PET-OMAD-S (machine-learned potential) gives CsNa2InCl6 in R3 an elastic tensor component C44 of 7.19 GPa, a ν_VRH of 0.298, a longitudinal wave velocity of the polycrystalline aggregate of 2.937 km s⁻¹, a polycrystalline transverse sound velocity of 1.576 km s⁻¹ and a θD from elastic constants of 171.6 K.
r²SCAN predicts that BaBePH in P3m1 has a calculated energy band gap of 1.74 eV.
GGA-PBEsol gives ordered Cs2Se0.5Te0.5 in R-3m an E_f of -1.06 eV/atom.
PBEsol+SOC predicts that FeCo2Pb in Fm-3m (on the lattice of FeCo2Ge) has a net magnetization of 1.21 Bohr magnetons per atom.
GGA-PBEsol gives CuInTe2 (copper indium telluride) in Pmn21 an E_f of -0.18 eV/atom. In the lab, CuInTe2 (I-42d) shows a formation enthalpy of -107.1 kJ/mol, or -0.2775 eV/atom.
DFT-LDA gives SrTa2O6 (strontium tantalum oxide) in C2/m (+3.6% shear deformation between [100] and [010]) a calculated minimum direct band gap of 4.049 eV. In the lab, unstrained SrTa2O6 (orthorhombic, Pnma) shows a band gap of 4.4 eV.
HSE predicts that the Sr-Rh-Ga compound SrRhGa3 in I4mm has a calculated energy band gap of 0.00 eV.
GGA-PBEsol gives the Li-Nb-Rh-Tl compound LiNbRhTl in F-43m a lowest q = 0 optical phonon frequency ν_opt (minus sign if imaginary) of 154.1 cm^-1 and a birefringence Δn (ne − no) of 0.000.
PET-OMat-S (machine-learned potential) predicts that Cr2Ga in I4/mmm has an elastic tensor component C44 of 93.97 GPa, a ν_VRH of 0.230, a longitudinal wave velocity of the polycrystalline aggregate of 5.685 km s⁻¹, a polycrystalline transverse sound velocity of 3.365 km s⁻¹ and a θD from elastic constants of 476.9 K.
r²SCAN predicts that the Hf-Nb-Bi compound Hf2NbBi in P4/mmm has a V/N of 21.5 Å^3/atom.
GGA-PBEsol gives LiH (lithium hydride) in R3m (remark: without LO-TO splitting) a top zone-centre optical mode of 1117 cm^-1. Experimentally, LiH (Fm-3m) has a highest zone-centre phonon of 592 cm⁻¹ (zone-centre TO phonon).
GGA-PBEsol predicts that the Ir-Rh compound IrRh3 in P4/mmm has an E_f of -0.01 eV/atom.
GGA-PBEsol gives CaMg2Te3 in Cmcm (remark: doubtful: the cell and its end members may not have kept one structure) an energy of mixing ΔE_mix (reference states: MgTe and CaTe, both in space group P63mc) of 45.41 meV atom⁻¹.
r²SCAN predicts that the Nb-Al compound NbAl2 in P6/mmm (remark: without LO-TO splitting) has a top zone-centre optical mode of 394 cm^-1.
SevenNet-0 (machine-learned potential) predicts that Ca3SbIBr2 in P4/mmm has a shear modulus (VRH average) of 13.01 GPa, a Young's modulus E in the Hill approximation of 34.47 GPa, an elastic tensor component C11 of 70.08 GPa, an elastic tensor component C12 of 11.29 GPa, an elastic tensor component C13 of 13.72 GPa and an elastic tensor component C33 of 77.69 GPa.
DFT-LDA gives the Ru-Ti compound RuTi2 in I4/mmm a calculated energy band gap of 0.00 eV.
SCAN predicts that Ta2AlC in R3m (on the lattice of V2AlC) has a calculated energy band gap of 0.00 eV. When unstrained Ta2AlC (211 MAX phase, P63/mmc) is measured, the band gap is 0 eV (a metal, no gap).
r²SCAN predicts that β-Sn3N4 in P63/m (remark: doubtful: two programs disagree under PBEsol) has an E_f of 0.21 eV/atom.
r²SCAN+rVV10 gives ordered Cd0.8Hg0.2S in I-4m2 a calculated energy band gap of 1.06 eV.
HSE predicts that Ag2ZnGeS4 in I-42m has an average electron effective mass of 0.20 m_0.
GGA-PBEsol predicts that YAlSbAsO8 in I-4m2 has a calculated minimum direct band gap of 1.716 eV.
GGA-PBEsol gives Ba2RhTaO6 in Fm-3m (remark: without LO-TO splitting) a top zone-centre optical mode of 802 cm^-1.
r²SCAN+rVV10 predicts that ordered In0.4Ga0.4Al0.2As0.4Sb0.6 in Cm has an average electron effective mass of 0.04 m_0.
PET-OMAD-S (machine-learned potential) predicts that CsGaH2 in Cmcm has a lowest q = 0 optical phonon frequency ν_opt (minus sign if imaginary) of 49.60 cm^-1.